PBE run on elemental silicon (Si) finished: VRH Poisson's ratio = 0.216, empirically estimated Vickers hardness = 9.394 GPa, longitudinal acoustic velocity (polycrystalline average) = 8.680 km s⁻¹, aggregate shear-wave velocity V_S = 5.222 km s⁻¹, elastic-constant Debye temperature T_D = 628.8 K [measured: Poisson's ratio 0.23 (polycrystal), Knoop hardness 1150 kgf/mm², or 11.28 GPa (cubic, 298 K), longitudinal speed of sound 9101 m/s, transverse speed of sound 5.41 km/s, Debye temperature 649 K (0 K, from elastic constants)]
PBEsol run on cubic boron monoarsenide finished: VRH Poisson's ratio = 0.152, empirically estimated Vickers hardness = 19.30 GPa, longitudinal acoustic velocity (polycrystalline average) = 7.720 km s⁻¹, aggregate shear-wave velocity V_S = 4.947 km s⁻¹, elastic-constant Debye temperature T_D = 677.3 K [measured: Poisson's ratio 0.22 (cubic), microindentation hardness 19 GPa (sphalerite, approximate value), Debye temperature 800 K (zincblende)]
PBEsol run on rock salt potassium bromide (Fm-3m, #225) finished: VRH Poisson's ratio = 0.276, longitudinal acoustic velocity (polycrystalline average) = 3.065 km s⁻¹, aggregate shear-wave velocity V_S = 1.704 km s⁻¹, elastic-constant Debye temperature T_D = 172.3 K [measured: Poisson's ratio 0.276 (rock salt, single crystal, 300 K, Hill average of single-crystal constants, ultrasonic pulse), longitudinal speed of sound 3.08 km/s (at 298 K), transverse speed of sound 1.7 km/s (at 298 K), Debye temperature 180 K (calorimetric, fit at T near theta/2)]
PBEsol run on TaNbMo2 (P2/m, #10) finished: VRH Poisson's ratio = 0.348, longitudinal acoustic velocity (polycrystalline average) = 5.384 km s⁻¹, aggregate shear-wave velocity V_S = 2.597 km s⁻¹, elastic-constant Debye temperature T_D = 342.6 K
PBEsol run on TiNbCN (Pmm2, #25) finished: VRH Poisson's ratio = 0.304, longitudinal acoustic velocity (polycrystalline average) = 8.114 km s⁻¹, aggregate shear-wave velocity V_S = 4.308 km s⁻¹, elastic-constant Debye temperature T_D = 653.9 K [measured: TiNbCN (alloy, Fm-3m): Poisson's ratio 0.22 (sound velocity)]
PBE run on cubic diamond (carbon), pressurized to 12 GPa finished: VRH Poisson's ratio = 0.086, longitudinal acoustic velocity (polycrystalline average) = 18.29 km s⁻¹, aggregate shear-wave velocity V_S = 12.31 km s⁻¹, elastic-constant Debye temperature T_D = 2260 K [measured: C (Fd-3m) at ambient pressure: Debye temperature 2250 K (compiled low-temperature limit); C (cubic, Fd-3m) at ambient pressure: transverse speed of sound 12.31 km/s (298 K, quasi-isotropic); C (diamond, Fd-3m) at ambient pressure: Poisson's ratio 0.07 (298 K), longitudinal speed of sound 18.3 km/s (average longitudinal velocity)]
PBEsol run on rock salt barium monotelluride (Fm-3m, #225) finished: VRH Poisson's ratio = 0.266, longitudinal acoustic velocity (polycrystalline average) = 3.259 km s⁻¹, aggregate shear-wave velocity V_S = 1.840 km s⁻¹, elastic-constant Debye temperature T_D = 175.5 K
PBEsol run on rock-salt ScAs (Fm-3m) finished: VRH Poisson's ratio = 0.246, longitudinal acoustic velocity (polycrystalline average) = 5.800 km s⁻¹, aggregate shear-wave velocity V_S = 3.364 km s⁻¹, elastic-constant Debye temperature T_D = 410.4 K
PBEsol run on AlBN2 (P3m1, #156), uniaxial strain ∥ [1-100]: -2.25% finished: VRH Poisson's ratio = 0.265, longitudinal acoustic velocity (polycrystalline average) = 11.66 km s⁻¹, aggregate shear-wave velocity V_S = 6.596 km s⁻¹, elastic-constant Debye temperature T_D = 1087 K
LDA run on caesium bromide (CsBr) (Pm-3m, #221), at the lattice parameters of CsCl finished: VRH Poisson's ratio = 0.290, longitudinal acoustic velocity (polycrystalline average) = 3.391 km s⁻¹, aggregate shear-wave velocity V_S = 1.844 km s⁻¹, elastic-constant Debye temperature T_D = 194.2 K [measured: unstrained CsBr (CsCl structure, Pm-3m): Poisson's ratio 0.266 (polycrystal, 298 K, Voigt-Reuss-Hill average of single-crystal constants, from single-crystal elastic constants), transverse speed of sound 1.393 km/s (polycrystal, derived from elastic constants and density, VRH average), Debye temperature 123 K (298 K, from Debye-Waller factors, X-ray/neutron diffraction or Mossbauer); unstrained CsBr (CsCl type, Pm-3m): longitudinal speed of sound 2.491 km/s (single crystal, 286 K, Hill average of single-crystal constants, ultrasonic pulse)]
PBEsol run on MgO (Fm-3m), +3% shear strain between [001] and [110] finished: VRH Poisson's ratio = 0.187, longitudinal acoustic velocity (polycrystalline average) = 9.520 km s⁻¹, aggregate shear-wave velocity V_S = 5.907 km s⁻¹, elastic-constant Debye temperature T_D = 919.7 K [measured: unstrained MgO (Fm-3m): Debye temperature 941 K; unstrained MgO (rock salt, Fm-3m): Poisson's ratio 0.18 (293 K), longitudinal speed of sound 9.707 km/s (300 K, Hill average of single-crystal elastic constants, ultrasonic pulse), transverse speed of sound 6.014 km/s (300 K, Hill average of single-crystal constants, ultrasonic pulse)]
PBEsol run on c-boron monophosphide finished: VRH Poisson's ratio = 0.134, empirically estimated Vickers hardness = 24.70 GPa, longitudinal acoustic velocity (polycrystalline average) = 11.36 km s⁻¹, aggregate shear-wave velocity V_S = 7.380 km s⁻¹, elastic-constant Debye temperature T_D = 1066 K [measured: Poisson's ratio 0.19, Knoop hardness 3200 kgf/mm² (sphalerite), Debye temperature 985 K]